Simulation summary

At the SevenNet-l3i5 (machine-learned potential) level, Ruddlesden–Popper Ba3Zr2O7 shows a mean atomic volume of 16.7 Å³/atom. According to DFT (PBEsol), Cs2GeCl5Br [I4mm] has a mean atomic volume of 30.0 Å³/atom. At the SevenNet-l3i5 (machine-learned potential) level, Cu2Zn2F7 [C2/m] shows a mean atomic volume of 14.6 Å³/atom. At the BEEF-vdW level, Pb2Sn2S3Te [Pmm2] shows a mean atomic volume of 29.5 Å³/atom. At the PET-OMAD-S (machine-learned potential) level, CdIn2SnAs3P [Cm] (ordered, space group Cm, 67% unlike pairs) shows a mean atomic volume of 27.4 Å³/atom. According to r2SCAN meta-GGA, Zr3Co2Cu [P4/mmm] (under biaxial strain of +1% in the (001) plane) has a mean atomic volume of 16.4 Å³/atom. According to DFT-LDA, CaLaInSn [Amm2] has a mean atomic volume of 29.7 Å³/atom. According to PET-MAD-S 1.6 (machine-learned potential), NbAsP [P2/c] has a mean atomic volume of 17.3 Å³/atom. According to r2SCAN meta-GGA, Sr3Ta2ZrO9 [P-3m1] has a mean atomic volume of 13.5 Å³/atom. According to PET-OMat-S+D3(BJ) (machine-learned potential), α-tungsten(VI) chloride (pressurized to 3 GPa) has a mean atomic volume of 22.1 Å³/atom. In the lab, WCl6 (R-3) at ambient pressure shows a volume of 25.50 Å³/atom (diffraction). At the r2SCAN meta-GGA level, Nb4CuTe8 [F-43m] shows a mean atomic volume of 26.6 Å³/atom. At the PET-OMAD-S (machine-learned potential) level, Ag4InGa [Cmcm] (-1.5% biaxial strain in the (100) plane) shows a mean atomic volume of 17.3 Å³/atom. At the r2SCAN meta-GGA level, SbN3 [R3] shows a mean atomic volume of 12.8 Å³/atom. According to MACE-MPA-0 (machine-learned potential), Ti2NiCd5 [I4/mmm] has a mean atomic volume of 18.5 Å³/atom. According to r²SCAN+D3(BJ), C2F6Se [P21/m] (pressurized to 3 GPa) (remark: doubtful: two programs disagree under rev-vdW-DF2) has a mean atomic volume of 11.9 Å³/atom. According to DFT (PBEsol), Sc5In4Ge [P4/mmm] (under biaxial strain of -3% in the (110) plane) has a mean atomic volume of 20.2 Å³/atom. According to DFT (PBEsol), Au2HgSiS3Se [Cm] has a mean atomic volume of 22.2 Å³/atom. At the DFT (PBEsol) level, V6Cr5In [Immm] shows a mean atomic volume of 12.7 Å³/atom. According to SevenNet-l3i5 (machine-learned potential), V4CrCN4 [I4mm] has a mean atomic volume of 8.8 Å³/atom. According to DFT (PBEsol), caesium hexafluoromanganate(IV) [P-3m1] (under biaxial strain of +2% in the (0001) plane) has a mean atomic volume of 18.0 Å³/atom. According to r2SCAN meta-GGA, Ba2Cu4Zn3Ga [P-4m2] has a mean atomic volume of 20.4 Å³/atom. At the HSE06 hybrid DFT level, Hf5Pb [Cmmm] shows a mean atomic volume of 22.7 Å³/atom. At the r2SCAN meta-GGA level, KCdCO3H [P-6m2] shows a mean atomic volume of 13.4 Å³/atom. According to DFT (PBEsol), ordered Mg6AgAl0.5Ga0.5 [Cmmm] has a mean atomic volume of 20.5 Å³/atom.